First-principles data

With GGA-PBE, we obtain for InAlO3 [R3c, rhombohedral] a theoretical min. direct gap of 2.314 eV.

Calculations on RuCo2PtSi4 [R-3m, rhombohedral] with r²SCAN (remark: doubtful: it includes the strain energy of another functional's geometry) yield a ΔHf of -0.3 eV per atom.

Calculations on SbTaBr8 [P2/m] with optB88-vdW (remark: without LO-TO splitting) yield a top zone-centre optical mode of 243 1/cm.

Calculations on a 2D sheet of tungsten disulfide (uniaxial ε = +3% along the shortest lattice translation) with rSCAN yield a near-Fermi-level density of states (DOS, window half-width ≈ 0.2 eV) of 0.319 states/eV per atom.

With PW91, we obtain for barium titanate [Amm2, orthorhombic] (under an applied pressure of 9 GPa) a theoretical min. direct gap of 2.269 eV. Measurements on BaTiO3 (P4mm) at ambient pressure find a smallest direct gap of 3.05 eV (298 K, optical absorption).

With GGA-PBE, we obtain for TaNO [C2/m] (+1.5% shear strain between [001] and [010]) a mean distance to the closest neighbouring atom of 1.957 Å, a shortest center-to-vertex distance in the N coordination polyhedron of 1.921 Å and a distance from nitrogen to the furthest atom in its first coordination sphere of 2.225 Å.

With PET-OMAD-S+D3(BJ) (machine-learned potential), we obtain for TiAsCl [P3m1, trigonal] (biaxially strained by +0.5% in the (0001) plane) a frequency of the lowest Γ-point optical mode (negative values denote imaginary frequencies) of 169.0 1/cm.

With r2SCAN+rVV10, we obtain for rock-salt PbTe [Fm-3m] a GH of 27.48 GPa, an E_VRH of 68.44 GPa and a VRH Poisson's ratio of 0.245. Experiment gives PbTe (Fm-3m) a shear modulus of 21.1 GPa (rock salt, ultrasonic sound velocity), a Young's modulus of 54.1 GPa (rock salt, ultrasonic sound velocity) and a Poisson's ratio of 0.27 (cubic, polycrystal, 293 K, isotropic average from single-crystal data).

Calculations on ZrNiAl [P-62m] with WC yield an atomic volume of 16 Å³/atom.

Calculations on ordered Ge0.75Si0.25 [P-6m2, hexagonal] (uniaxial [0001] strain of +2%, laterally clamped) with GGA-PBEsol yield a strain energy of 4.502 meV per atom and a uniaxial stress (+ tensile, − compressive) of 3.283 GPa.

Calculations on ZrSi5C6 [P3m1, trigonal] with GFN1-xTB (tight binding) yield an elastic tensor component C44 of -79.47 GPa.

Calculations on a sheet of HfSnSe4 with LDA yield a near-Fermi-level density of states (DOS, window half-width ≈ 0.2 eV) of 0.196 states/eV per atom.

With GGA-PBEsol, we obtain for Li4Rh2MgPb [R3m] an atomic volume of 15 Å³/atom.

With GGA-PBE, we obtain for RhCu3 [Cmmm, orthorhombic] (biaxially strained by +1.5% in the (001) plane) (remark: without LO-TO splitting) a top zone-centre optical mode of 239 1/cm.

With GGA-PBEsol, we obtain for HfRuPtSi2 [I-4m2] an atomic volume of 15 Å³/atom.

With GGA-PBE, we obtain for rock-salt magnesium selenide (remark: without LO-TO splitting) a top zone-centre optical mode of 173 1/cm.

With revPBE, we obtain for CsSnI2Br [P4/mmm, tetragonal] (biaxially strained by +2.4% in the (001) plane) (remark: doubtful) a strain energy of 6.125 meV per atom.

Calculations on a 2D sheet of HfPtS2Te2 with GGA-PBE yield a near-Fermi-level density of states (DOS, window half-width ≈ 0.2 eV) of 0.279 states/eV per atom.

Calculations on KCu2AuO2 [Imm2, orthorhombic] with GGA-PBE yield a theoretical E_gap of 0.0 eV.

With PET-MAD-S 1.6+D3(BJ) (machine-learned potential), we obtain for LiAsWO6 [Imma, orthorhombic] a frequency of the lowest Γ-point optical mode (negative values denote imaginary frequencies) of -214.5 1/cm.

Calculations on AlCu [R-3m, rhombohedral] with EAM (force field) (remark: doubtful: it relaxed to a cell whose proportions differ from the given one's by over 8%) yield an atomic volume of 14 Å³/atom. As measured, AlCu (C2/m) has a volume of 14.03 Å³/atom (diffraction).

With WC, we obtain for VRuSi [F-43m, cubic] a theoretical E_gap of 0.0 eV.

Calculations on WMn2Sn [Fm-3m, cubic] (biaxially strained by +3.6% in the (001) plane) with r²SCAN (remark: doubtful) yield a near-Fermi-level density of states (DOS, window half-width ≈ 0.2 eV) of 0.228 states/eV per atom.

With MACE-MPA-0 (machine-learned potential), we obtain for ordered GdGa0.5Al0.5O3 [R-3, rhombohedral] a ΔHf of -3.1 eV per atom.